First-principles data

compound; symmetry; case; theory; remark; result; lab value
InGaCrAlO6; R3, #146; up-up-down magnetic order; HSE06; -; calculated band gap 4.04 eV; -
MoSe3; Cmcm, #63; -; rVV10; -; "density 5.433 g/cm³; mean distance to the nearest neighbour 2.421 Å; lattice constant a 4.867 Å; lattice constant b 16.89 Å; lattice constant c 4.950 Å; mean distance from the Se site to its first shell of neighbours 2.505 Å"; -
Ca2Cu2Cr2TeS5; Pm; -; PET-OMat-S (machine-learned potential); without LO-TO splitting; top optical phonon 312 cm-1; -
La4ZnCd2HgSi4; C2, #5; P = 6 GPa; r²SCAN; -; "lattice constant a 6.053 Å; lattice constant b 14.98 Å; lattice constant c 6.050 Å; density 7.018 g/cm³; mean distance to the nearest neighbour 2.700 Å; shortest distance from Si to its first shell of neighbours 2.359 Å"; -
Sc4Ag2AuAl; R-3m, #166; -; SevenNet-0 (machine-learned potential); -; "shear modulus (Hill average) 12.21 GPa; Young's modulus (Hill average) 34.84 GPa; elastic constant C11 99.30 GPa; elastic constant C12 69.44 GPa; elastic constant C13 64.65 GPa; elastic constant C33 118.3 GPa"; -
Y2GaAl; P4/mmm, #123; -; PET-OMat-S (machine-learned potential); -; "shear modulus (Hill average) 29.16 GPa; Young's modulus (Hill average) 76.07 GPa; elastic constant C11 77.40 GPa; elastic constant C12 58.89 GPa; elastic constant C13 58.78 GPa; elastic constant C33 75.38 GPa"; -
HfVO4; C2/m, #12; +2.4% equibiaxial strain in (001); mBEEF; -; largest spin moment on one atom 1.083 μB; -
MgLaIrGe2; I-4m2, #119; +1.2% [001] uniaxial strain; HSEsol; -; "density of states within about 0.2 eV of the Fermi level 0.306 states/eV per atom; energy relative to the unstrained cell 1.435 meV/atom; uniaxial stress, positive in tension 1.921 GPa"; -
Ni3PtAg5; Imm2, #44; ferromagnetically ordered; BEEF-vdW; -; "density of states within about 0.4 eV of the Fermi level 0.910 states/eV per atom; spin polarisation near the Fermi level -35.26 %; largest spin moment on one atom 0.394 μB"; -
RbIrF6; R-3m, #166; -; SevenNet-0 (machine-learned potential); -; volume 17.4 Å³/atom; -
Pb2ZrTiO6; Pmm2, #25; -; r2SCAN+rVV10; doubtful; hole mass (harmonic mean over directions) 0.537 m_e; -
B-Ta2O5; -; -2% equibiaxial strain in (100); HSE06; -; "lattice constant a 12.96 Å; lattice constant b 4.776 Å; lattice constant c 5.428 Å; density 8.990 g/cm³; mean distance to the nearest neighbour 1.892 Å; shortest distance from O to its first shell of neighbours 1.842 Å"; "Ta2O5 (C2/c): a = 12.785, b = 4.854, c = 5.528 Å (X-ray powder diffraction, on the paper's own axes); unstrained Ta2O5 (rhombic): density = 8.2 g/cm³"